At the B3PW91 level, alpha-silver aluminate shows a calculated band gap of 3.21 eV. When AgAlO2 (R-3m) is measured, the optical gap is 3.6 eV (powder, diffuse reflectance).

According to HSEsol, orthorhombic lanthanum nickel germanide (LaNiGe2) (space group Cmcm) has a calculated band gap of 0.00 eV.

According to TPSS, Ti3Ni (space group Pm-3n) has a calculated band gap of 0.00 eV.

According to GGA-PBEsol, ZrPdCuIn (space group P42/mmc) has a calculated band gap of 0.00 eV.